With r²SCAN, we obtain for hexagonal Ru3MnY2 (P6_3/mmc) an average volume per atom of 17.9 Å³/atom. When MnSeO4 (Pnma) is measured, the volume is 13.39 Å³/atom (diffraction). With r2SCAN+U, we obtain for orthorhombic MnSeO4 (Cmcm) an average volume per atom of 13.2 Å³/atom.